ordered W0.75Mo0.25Se1.25Te0.75 [P3m1] by rev-vdW-DF2 -> a 3.392 Å, c-axis length 26.96 Å, crystallographic density Dx 8.807 g/cm^3, average nearest-neighbor distance ⟨dNN⟩ 2.613 Å, minimum first-shell coordination distance d_min of Te 2.721 Å, distance from Te to its farthest first-shell neighbor 2.729 Å
Cs2HfCl6 [Fm-3m] by PBEsol -> a 10.33 Å, crystallographic density Dx 3.955 g/cm^3, average nearest-neighbor distance ⟨dNN⟩ 2.710 Å, minimum first-shell coordination distance d_min of Hf 2.439 Å, distance from Hf to its farthest first-shell neighbor 2.439 Å; vs observed: a = 10.299 Å (12 K, powder X-ray diffraction), density = 3.9 g/cm³ (single crystal)
AgNiAsCl [R3m], under biaxial strain of -1.5% in the (0001) plane by PBEsol -> a 3.215 Å, c-axis length 22.79 Å, crystallographic density Dx 6.763 g/cm^3, average nearest-neighbor distance ⟨dNN⟩ 2.387 Å, minimum first-shell coordination distance d_min of Ni 2.302 Å, distance from Ni to its farthest first-shell neighbor 2.479 Å
yttrium orthotantalate [P21], under biaxial strain of -1% in the (010) plane by PBE -> a 5.148 Å, b-axis length 5.258 Å, c-axis length 5.373 Å, crystallographic density Dx 7.696 g/cm^3, average nearest-neighbor distance ⟨dNN⟩ 2.047 Å, minimum first-shell coordination distance d_min of Ta 1.976 Å; vs observed: unstrained YTaO4 (phase not stated): density = 7.5 g/cm³ (Nb-activated phosphor)
H4NF [P63mc] by LDA -> a 4.341 Å, c-axis length 7.038 Å, crystallographic density Dx 1.071 g/cm^3, average nearest-neighbor distance ⟨dNN⟩ 1.148 Å, minimum first-shell coordination distance d_min of H 1.059 Å, distance from H to its farthest first-shell neighbor 1.059 Å; vs observed: a = 4.439, c = 7.163 Å (wurtzite, X-ray diffraction), density = 1.0092 g/cm³ (wurtzite (B4))
ordered Ta0.5Nb0.5W [P2/m], -3% uniaxial strain parallel to [100] by PBEsol -> a 2.696 Å, b-axis length 4.581 Å, c-axis length 5.357 Å, crystallographic density Dx 16.33 g/cm^3, average nearest-neighbor distance ⟨dNN⟩ 2.696 Å, minimum first-shell coordination distance d_min of Ta 2.696 Å
TiMoRu2 [P4/mmm] by PBE -> a 2.990 Å, c-axis length 6.586 Å, crystallographic density Dx 9.760 g/cm^3, average nearest-neighbor distance ⟨dNN⟩ 2.647 Å, minimum first-shell coordination distance d_min of Mo 2.748 Å, distance from Mo to its farthest first-shell neighbor 3.293 Å
beta-dimolybdenum nitride, under biaxial strain of +1.2% in the (001) plane by PBEsol -> a 4.266 Å, c-axis length 7.858 Å, crystallographic density Dx 9.561 g/cm^3, average nearest-neighbor distance ⟨dNN⟩ 2.063 Å, minimum first-shell coordination distance d_min of Mo 2.063 Å, distance from Mo to its farthest first-shell neighbor 2.136 Å; vs observed: unstrained Mo2N (tetragonal, I41/amd): a = 4.2, c = 8.01 Å; unstrained Mo2N (β, tetragonal, I41/amd): density = 9.3 g/cm³
LiCuS [P63/mmc] by PBE -> a 3.878 Å, c-axis length 6.984 Å, crystallographic density Dx 3.744 g/cm^3, average nearest-neighbor distance ⟨dNN⟩ 2.439 Å, minimum first-shell coordination distance d_min of S 2.239 Å, distance from S to its farthest first-shell neighbor 2.239 Å
LaCr3B4O12 [R32] by PBE+U -> a 9.661 Å, c-axis length 7.727 Å
ZrNBr [Pmmn], +0.8% biaxial strain in the (001) plane by r2SCAN+D3(BJ) -> a 3.639 Å, b-axis length 4.137 Å, c-axis length 8.640 Å, crystallographic density Dx 4.726 g/cm^3, average nearest-neighbor distance ⟨dNN⟩ 2.355 Å, minimum first-shell coordination distance d_min of Zr 2.152 Å; vs observed: ZrNBr (Pmmn): a = 4.116, b = 3.581, c = 8.701 Å (on the paper's own axes)
alpha-Sn2P2O7 [P21/c], -0.5% biaxial strain in the (001) plane by PBEsol -> a 5.178 Å, b-axis length 9.660 Å, c-axis length 7.259 Å, crystallographic density Dx 4.139 g/cm^3, average nearest-neighbor distance ⟨dNN⟩ 1.639 Å, minimum first-shell coordination distance d_min of O 1.520 Å; vs observed: unstrained Sn2P2O7 (phase not stated): density = 4.009 g/cm³ (amorphous powder)
MnPS3 [C2/m], +2% biaxial strain in the (001) plane by rev-vdW-DF2 -> a 6.113 Å, b-axis length 10.60 Å, c-axis length 6.655 Å, crystallographic density Dx 2.941 g/cm^3, average nearest-neighbor distance ⟨dNN⟩ 2.162 Å, minimum first-shell coordination distance d_min of P 2.053 Å; vs observed: MnPS3 (monoclinic layered, C2/m): a = 6.077, b = 10.55, c = 6.805 Å (powder XRD, on the paper's own axes)
bismuth oxyselenide [I4/mmm], +0.75% uniaxial strain parallel to [001] by PBE -> a 3.919 Å, c-axis length 12.48 Å, crystallographic density Dx 9.160 g/cm^3, average nearest-neighbor distance ⟨dNN⟩ 2.539 Å, minimum first-shell coordination distance d_min of Bi 2.342 Å, distance from Bi to its farthest first-shell neighbor 2.342 Å; vs observed: unstrained Bi2O2Se (tetragonal layered, I4/mmm): a = 3.88, c = 12.16 Å
Bi2Te2S [R-3m] by PBE+D3(BJ) -> a 4.242 Å, c-axis length 29.32 Å, crystallographic density Dx 7.689 g/cm^3, average nearest-neighbor distance ⟨dNN⟩ 3.007 Å, minimum first-shell coordination distance d_min of Bi 2.989 Å, distance from Bi to its farthest first-shell neighbor 3.035 Å; vs observed: a = 4.238, c = 29.589 Å (tetradymite), density = 7.4 g/cm³ (tetradymite)
ordered VW0.5Mo0.5S4 [P-6m2], under biaxial strain of -0.75% in the (0001) plane by rev-vdW-DF2 -> a 3.141 Å, c-axis length 24.26 Å, crystallographic density Dx 5.113 g/cm^3, average nearest-neighbor distance ⟨dNN⟩ 2.375 Å, minimum first-shell coordination distance d_min of V 2.345 Å, distance from V to its farthest first-shell neighbor 2.346 Å
rock-salt LaAs [Fm-3m] by PBEsol -> a 6.110 Å, crystallographic density Dx 6.226 g/cm^3, average nearest-neighbor distance ⟨dNN⟩ 3.055 Å, minimum first-shell coordination distance d_min of La 3.055 Å, distance from La to its farthest first-shell neighbor 3.055 Å; vs observed: a = 6.125 Å (NaCl type)
Ga3AlN4 [R-3m], +0.75% biaxial strain in the (0001) plane by PBE -> a 3.007 Å, c-axis length 29.22 Å, crystallographic density Dx 6.360 g/cm^3, average nearest-neighbor distance ⟨dNN⟩ 2.111 Å, minimum first-shell coordination distance d_min of Al 2.080 Å, distance from Al to its farthest first-shell neighbor 2.080 Å
GeBiSbSe4, sheet by rev-vdW-DF2 -> a 4.029 Å, average nearest-neighbor distance ⟨dNN⟩ 2.804 Å, geometric thickness (center to center of the outermost atoms) 10.60 Å
scandium orthotantalate [P-4m2], at 2.5 gigapascals by LDA -> a 3.438 Å, c-axis length 5.044 Å, crystallographic density Dx 8.077 g/cm^3, volume strain εV -1.140 %
BiSbSe2Te [R3m], +1.2% biaxial strain in the (0001) plane by PBE+D3(BJ) -> a 4.221 Å, c-axis length 28.37 Å, crystallographic density Dx 7.011 g/cm^3, average nearest-neighbor distance ⟨dNN⟩ 2.918 Å, minimum first-shell coordination distance d_min of Sb 2.836 Å, distance from Sb to its farthest first-shell neighbor 3.149 Å; vs observed: unstrained BiSbSe2Te (R3m): a = 4.16, c = 29.41 Å (powder XRD of crushed crystals)
Bi2Si3O9 [P63/m] by PBE+D3(BJ) -> a 6.835 Å, c-axis length 9.594 Å, crystallographic density Dx 5.529 g/cm^3, average nearest-neighbor distance ⟨dNN⟩ 1.708 Å
η′-Cu6Sn5, under biaxial strain of -1% in the (001) plane by PBEsol -> a 10.78 Å, b-axis length 7.188 Å, c-axis length 9.878 Å, crystallographic density Dx 8.556 g/cm^3, average nearest-neighbor distance ⟨dNN⟩ 2.566 Å, minimum first-shell coordination distance d_min of Sn 2.601 Å; vs observed: Cu6Sn5 (C2/c): a = 11.022, b = 7.282, c = 9.827 Å (on the paper's own axes); unstrained Cu6Sn5 (phase not stated): density = 8.28 g/cm³ (298 K)
AuTe2I [Pmma], -1.6% uniaxial strain parallel to [010] by r²SCAN -> a 13.06 Å, b-axis length 4.026 Å, c-axis length 4.829 Å, crystallographic density Dx 7.572 g/cm^3, average nearest-neighbor distance ⟨dNN⟩ 2.885 Å, minimum first-shell coordination distance d_min of Au 2.702 Å; vs observed: AuTe2I (Pmma): a = 12.579, b = 4.056, c = 4.741 Å (diffraction, on the paper's own axes)
ordered Sc0.5Al0.5N [P3m1], -3.6% uniaxial strain parallel to [11-20] by PBEsol -> a 3.313 Å, c-axis length 5.218 Å, crystallographic density Dx 3.421 g/cm^3, average nearest-neighbor distance ⟨dNN⟩ 1.931 Å, minimum first-shell coordination distance d_min of N 1.881 Å, distance from N to its farthest first-shell neighbor 2.143 Å
Ti2MoN3 [P-3m1] by PBEsol -> a 2.955 Å, c-axis length 7.493 Å, crystallographic density Dx 6.847 g/cm^3, average nearest-neighbor distance ⟨dNN⟩ 2.103 Å
orthorhombic tridymite (silicon(IV) oxide) [C2221], under biaxial strain of -0.75% in the (001) plane by PBEsol -> a 4.962 Å, b-axis length 8.815 Å, c-axis length 8.314 Å, crystallographic density Dx 2.195 g/cm^3, average nearest-neighbor distance ⟨dNN⟩ 1.615 Å, minimum first-shell coordination distance d_min of Si 1.610 Å; vs observed: SiO2 (C2221): a = 5.034, b = 8.755, c = 8.212 Å (diffraction, on the paper's own axes); unstrained SiO2 (α-tridymite, C2221): density = 2.26 g/cm³
Au2InSnSb2 [R3m], +1.5% uniaxial strain along [0001] by PBE -> a 4.875 Å, c-axis length 23.00 Å, crystallographic density Dx 9.167 g/cm^3, average nearest-neighbor distance ⟨dNN⟩ 2.905 Å, minimum first-shell coordination distance d_min of Sn 2.878 Å, distance from Sn to its farthest first-shell neighbor 3.425 Å
V2OTeI2 [P4mm], at 4 gigapascals by r2SCAN+rVV10 -> a 3.840 Å, c-axis length 8.545 Å, crystallographic density Dx 6.580 g/cm^3, average nearest-neighbor distance ⟨dNN⟩ 2.477 Å, minimum first-shell coordination distance d_min of V 1.938 Å, distance from V to its farthest first-shell neighbor 1.938 Å
Cu6AlSn [Pmm2], -1.5% uniaxial strain parallel to [001] by PBEsol -> a 4.252 Å, b-axis length 5.362 Å, c-axis length 4.520 Å, crystallographic density Dx 8.492 g/cm^3, average nearest-neighbor distance ⟨dNN⟩ 2.561 Å, minimum first-shell coordination distance d_min of Sn 2.661 Å
Cs2AuPBr6 [P4/mmm] by r²SCAN -> a 5.281 Å, c-axis length 11.44 Å, crystallographic density Dx 5.065 g/cm^3, average nearest-neighbor distance ⟨dNN⟩ 2.840 Å
TiIrCo2Si4 [Pm], at 8 GPa by PBEsol -> a 5.046 Å, b-axis length 3.648 Å, c-axis length 5.632 Å, crystallographic density Dx 8.195 g/cm^3, average nearest-neighbor distance ⟨dNN⟩ 2.382 Å, minimum first-shell coordination distance d_min of Ti 2.470 Å